DFT results

r²SCAN+U predicts that Li₆Ni₃Fe₅CrO₁₅ (C2/c) has a largest atomic moment of 3.96 μB, a magnetisation of 0.00 T and a lead of parallel spins over the best other order of -105 meV per magnetic atom.

r²SCAN+U predicts that cupric oxide (I4₁/acd) has a largest atomic moment of 0.64 μB, a magnetisation of 0.00 T and a lead of parallel spins over the best other order of -72.9 meV per magnetic atom. In the lab, CuO (C2/c) shows an ordered moment of 0.65 μB (for Cu).

DFT-r2SCAN gives In2Ge3 (P-3) (no spin) a formation energy of 0.06 eV per atom.

DFT-r2SCAN predicts that Ti₂VN₄ (Fd3̄m) has a shear modulus of 122 GPa and a Young's modulus of 316 GPa.

DFT-HSE06 predicts that kesterite Ag₂ZnSiS₄ has a theoretical least direct gap of 3.02 eV. Experimentally, Ag2ZnSiS4 (Pc) has an optical gap of 3.28 eV (at an unstated temperature, by diffuse reflectance spectroscopy).

DFT-r2SCAN gives Pd₅C₃Bi (C2) a formation energy of -0.10 eV per atom.

DFT-r2SCAN predicts that Y₂Zn₂TaN₅ (Cmc2₁) has a theoretical band gap of 0.87 eV.

r²SCAN+rVV10 predicts that Rh₅As₄P (P2₁/c) has a formation energy of -0.56 eV per atom.

DFT-r2SCAN predicts that MnP-type RhSb has a formation energy of -0.52 eV per atom.

DFT-r2SCAN gives FeGaB (Pnma) a largest atomic moment of 1.27 μB, a magnetisation of 0.00 T, a size of the spin polarisation at Fermi level of 0.00 % and a lead of parallel spins over the best other order of -43 meV per magnetic atom.

HSEsol predicts that silver orthovanadate (Pnma) has a net magnetic moment of 0.00 μB per atom.

DFT-r2SCAN predicts that MgFeCu₂ (P4/nmm) has a theoretical band gap of 0.00 eV.